First-principles data

titanium tin sulfide (TiSnS4), two-dimensional crystal, isotropic in-plane strain of -1.2% | PW91 | density of states within about 0.2 eV of the Fermi level 0.162 states/eV per atom | energy relative to the unstrained cell 2.977 meV/atom | mean in-plane stress, positive in tension -1.043 N/m
dolomite-type MgCdC2O6 (space group No. 148) | DFT (PBE) | volume 10.7 Å³/atom; vs experiment: volume = 10.30 Å³/atom (diffraction)
α-quartz silicon dioxide (space group No. 152) | rigid-ion Morse (force field) | energy relative to the P41212 structure -58.11 meV/atom
In2Al3NP4 (space group No. 8), (010)-plane biaxial strain: +1% | MACE-MPA-0 (machine-learned potential) | energy relative to the unstrained cell 2.189 meV/atom | mean in-plane stress, positive in tension 1.726 GPa
Hf3GeSn2 (space group No. 187) | DFT (PBE) | volume 23.4 Å³/atom
indium gallium selenide (InGaSe2) (space group No. 160) | DFT (LDA) | elastic constant C33 33.47 GPa | elastic constant C44 10.92 GPa | Poisson's ratio (Hill average) 0.253
GeSn2N4 (space group No. 11) | DFT (PBEsol) | lattice constant a 8.523 Å | lattice constant b 3.309 Å | lattice constant c 8.610 Å | density 5.727 g/cm³ | mean distance to the nearest neighbour 1.923 Å | β of the conventional cell 119.1 °
Mg5CdO6 (space group C2/m) | DFT (PBE) | volume 10.4 Å³/atom
PbTiO3 (space group P4mm) | DFT (PBEsol) | volume 12.6 Å³/atom; vs experiment: volume = 12.63 Å³/atom (diffraction)
SrZnMnF7 (space group C2) | PBE+U | largest spin moment on one atom 3.830 μB
antimony(III) sulfide, two-dimensional crystal, isotropic in-plane strain of +1.6% | DFT (PBE) | electron affinity 4.56 eV
magnesium cadmium zinc oxide (Mg2CdZnO4) (space group No. 38) | DFT (PBEsol) | theoretical band gap 1.42 eV
dysprosium praseodymium nickel germanide (DyPr2Ni3Ge6) (space group No. 166) | DFT (PBE) | energy of formation -0.48 eV/atom
Mn4H5 (space group P-42m) | PET-OMat-S (machine-learned potential) | energy of formation 0.04 eV/atom
B2 AlNi | SevenNet-l3i5 (machine-learned potential) | volume 12.0 Å³/atom; vs experiment: volume = 11.96 Å³/atom (diffraction)
ruthenium(VIII) oxide (space group No. 15), uniaxial [001] strain of +1.6% | rev-vdW-DF2 (remark: doubtful) | hole mass (harmonic mean over directions) 4.580 m_e
HfPtPd2Ge2 (space group P2/m) | DFT (PBE) | lattice constant a 6.169 Å | lattice constant b 4.062 Å | lattice constant c 8.463 Å | density 12.20 g/cm³ | mean distance to the nearest neighbour 2.663 Å | β of the conventional cell 110.1 °
wurtz-stannite Li2CdSnS4, biaxially strained by +3.6% in the (001) plane, cell otherwise fixed | DFT (PBEsol) | lowest optical phonon at the zone centre (negative if imaginary) 44.86 cm⁻¹ | mean electronic relative permittivity 5.018 | long-wavelength refractive index (mean over directions) 2.240
Ni4MnCu3 intermetallic (space group No. 139) | DFT (PBE) | energy of formation 0.01 eV/atom
In2SeS, sheet | PBE0@PBE | theoretical band gap 3.27 eV
MgZnSnO4 (space group Imma), +3% biaxial strain in the (001) plane, other dimensions held | DFT (PBEsol) | energy relative to the unstrained cell 19.37 meV/atom | mean in-plane stress, positive in tension 8.607 GPa
NbW2S3Se3, two-dimensional crystal | DFT (PBEsol) | density of states within about 0.2 eV of the Fermi level 0.404 states/eV per atom
NaAlSi2N4 (space group I-4) | DFT (PBE) | theoretical smallest direct gap 3.478 eV
Hf5CN4 (space group R-3m), +3% biaxial strain in the (0001) plane | WC | density of states within about 0.2 eV of the Fermi level 0.305 states/eV per atom
luzonite-type AlGa3As4 | DFT (PBE) | volume 23.9 Å³/atom
BiSb3Te6 (space group No. 160) | revPBE+D3 | energy of formation -0.17 eV/atom
Cr2VAs2I2 (space group No. 12), (001)-plane biaxial strain: +2% | DFT (PBEsol) | volume 22.7 Å³/atom
In4GaAsSb4 (space group No. 166), under 1 GPa pressure | DFT (PBEsol) | density of states within about 0.2 eV of the Fermi level 0.573 states/eV per atom
SiTiN (space group No. 31) | DFT (PBEsol) | density 4.159 g/cm³ | mean distance to the nearest neighbour 1.911 Å | lattice constant a 2.725 Å | lattice constant b 5.183 Å | lattice constant c 5.087 Å | mean distance from the Si site to its 3 nearest neighbours 2.133 Å
hafnium dioxide (space group No. 137), uniaxial [100] strain of +1.6% | MACE-MPA-0 (machine-learned potential) | energy relative to the unstrained cell 1.588 meV/atom | uniaxial stress, positive in tension 2.788 GPa
SnGeSeTe (space group Pmn21), +0.75% uniaxial strain along [100] | rev-vdW-DF2 (remark: doubtful: the gap is so narrow that the bands may be inverted) | mean electron mass 0.22 m_e
tungsten molybdenum telluride (WMoTe4) (space group No. 187) | r2SCAN+rVV10 | theoretical band gap 0.92 eV